DFT results

According to r²SCAN, AlCuGeN$_{4}$Si in Pc has a volume of 10.4 Å³/atom.
At the r²SCAN level, Be$_{3}$Tc in Pm$\bar{3}$m shows a volume of 9.6 Å³/atom.
At the r²SCAN level, K$_{2}$NaO$_{8}$TlZn$_{6}$ in P2$_{1}$ shows a volume of 14.8 Å³/atom.
In the lab, Ni3Ti (P63/mmc) shows a volume of 11.67 Å³/atom (diffraction). At the r²SCAN level, L12 Ni$_{3}$Ti in Pm$\bar{3}$m shows a volume of 11.4 Å³/atom.
At the r2SCAN+rVV10 level, Bi$_{2}$Sb$_{2}$Te$_{3}$ in R$\bar{3}$m shows a volume of 33.4 Å³/atom.
In experiments on VO(AsO4) (P21/c), the volume is 11.92 Å³/atom (298 K, diffraction). At the r2SCAN+U level, VO(AsO4) in C2 shows a volume of 12.2 Å³/atom.
At the r²SCAN level, Sc3HfN4 in P63/mmc shows a volume of 11.4 Å³/atom.
According to r2SCAN+U, Cu2ZnTi2Ta2O12 in P222 has a volume of 10.9 Å³/atom.
According to r²SCAN, F$_{2}$Mo$_{2}$O$_{5}$ in Fmm2 has a volume of 13.7 Å³/atom.
According to r²SCAN, Ti$_{3}$Zr in P6/mmm has a volume of 19.0 Å³/atom.
Experimentally, Sn3Th (Pm-3m) has a volume of 26.31 Å³/atom (diffraction). According to r²SCAN, AuCu3-type Sn$_{3}$Th has a volume of 26.7 Å³/atom.
According to rev-vdW-DF2, B$_{6}$N$_{6}$PbSb$_{2}$Te in P3 has a volume of 16.4 Å³/atom.